DFT results

## BiSbSeTe2 [R3m], 2D form, 2 layers thick
HSE06@PBE results
remark: doubtful
E_vac − E_VBM: 4.92 eV

## WTaS3Se [P3m1], neutral S-on-Ta antisite (S_Ta) (next to 6 S), relative to the pure elements, supercell of 36 atoms
LDA results
remark: doubtful: it includes the strain energy of another functional's geometry
energy of formation: 5.16 eV

## GeO2 [I41/amd]
r2SCAN results
theoretical direct band gap: 3.612 eV
experimental value: GeO2 (rutile, P42/mnm): band gap 4.68 eV (10 K, optical absorption)

## KMnP [P4/nmm], (1 0 0) surface plane, slab thickness = 3.8 Å
SevenNet-0 (machine-learned potential) results
remark: not the ground state
surface formation energy: 0.64 J/m^2

## NbMnP [Pnma], (0 1 0) surface plane, slab thickness = 7.2 Å
r2SCAN results
density of states within about 0.2 eV of the Fermi energy: 0.656 states/eV per atom
spin polarisation in the vicinity of the Fermi level: -7.22 %
largest on-site spin moment: 3.647 μ_B

## TiMoN2O2 [C2/m]
MACE-MPA-0 (machine-learned potential) results
remark: without LO-TO splitting
highest-frequency Γ mode without LO–TO splitting: 922 1/cm

## Hf2N2S [P63/mmc], (11-20) surface, 7.1 Å film
PBEsol results
E_vac − E_VBM: 6.15 eV

## OsPt4 [R-3m], (10-11) surface plane, slab thickness = 9.5 Å
r2SCAN results
density of states within about 0.2 eV of the Fermi energy: 1.190 states/eV per atom

## L21 MnNi2Ge
LDA results
net magnetic moment μ: 1.01 μ_B/atom

## NaZnSb, (100) film, about 9 Å thick, with Hg for the outermost Zn
HSEsol results
E_vac − E_VBM: 3.70 eV

## Pb3S2Se [Imm2], (1 0 0) surface plane, slab thickness = 8.6 Å
WC results
E_vac − E_VBM: 4.71 eV

## WMo3S6Te2 [Pm]
PBE+D3(BJ) results
remark: doubtful: the gap is so narrow that the bands may be inverted
hole effective mass (harmonic mean over directions): 1.957 mₑ

## AuAg [R-3m]
SCAN results
theoretical bandgap energy: 0.00 eV

## PbZnS2 [Cm], (0 1 0) surface plane, slab thickness = 7.6 Å
PET-OMAD-S (machine-learned potential) results
remark: doubtful: the cells may differ in a second way, such as a distortion that only some of them made, so their differences needn't come from the stated change
surface formation energy: -0.02 J/m^2

## MnFe2Co [P4mm]
PBEsol results
net magnetic moment μ: 1.96 μ_B/atom

## Pb2TeS [R-3m], (11-20) surface plane, slab thickness = 6.7 Å
revPBE results
remark: doubtful: it includes the strain energy of another functional's geometry
surface formation energy: 0.37 J/m^2